DFT results

crystal, symmetry, measured, theory, remark, maximum zone-center phonon frequency (no LO-TO splitting) [cm^-1]
diamond-cubic Ge, Fd-3m, "highest zone-centre phonon = 300.5 cm⁻¹ (diamond cubic, 300 K, micro-Raman spectroscopy)", RPBE, without LO-TO splitting, 267